At the PBE level, SnFeGe in Ima2 (spin polarization neglected) shows a volume of 16.4 Å³ per atom. At the rigid-ion Morse (force field) level, Zn2SnGeO6 in R3 (-3% biaxial strain in the (0001) plane) shows a volume of 9.8 Å³ per atom. At the LDA level, Sn3GeSe4 in Cm shows a volume of 24.9 Å³ per atom. According to optB88-vdW, Ru2CuAl6 in C2/m (at a pressure of 10 GPa) has a volume of 13.4 Å³ per atom. At the r2SCAN level, TaWMoC3 in P3m1 shows a volume of 10.6 Å³ per atom. At the WC level, InTe in Pnnm shows a volume of 29.5 Å³ per atom. When InTe (Fm-3m) is measured, the volume is 29.22 Å³/atom (diffraction). According to PBE+D3(BJ), SnReS2Se2 in P3m1 has a volume of 20.9 Å³ per atom. According to PBE, HgZnSiTe4 in I-4 has a volume of 33.5 Å³ per atom. At the PBE+D3(BJ) level, WMo2ReSe8 in P-6m2 (+2% biaxial strain in the (0001) plane) shows a volume of 20.1 Å³ per atom. At the PBEsol level, Hf2WSiC4 in P3m1 (at 6 GPa) shows a volume of 13.1 Å³ per atom. According to PBE, VNbO4 in Pmmm (biaxially strained by +0.5% in the (001) plane) has a volume of 11.3 Å³ per atom. According to PBEsol, GeSiO4 in C2 (biaxially strained by +1.5% in the (001) plane) has a volume of 16.2 Å³ per atom. At the PBE level, Hf3TiN4 in Cmmm (biaxially strained by -1% in the (100) plane) shows a volume of 11.1 Å³ per atom. At the r2SCAN level, BaAlGe in P-6m2 (+1.5% biaxial strain in the (0001) plane) shows a volume of 29.0 Å³ per atom. At the PBE level, hexagonal Co2Ge in P63/mmc (at 4 GPa) shows a volume of 11.3 Å³ per atom. According to CHGNet 0.3.0 (machine-learned potential), HfSi3O8 in P-4m2 (at a pressure of 12 GPa) has a volume of 9.6 Å³ per atom.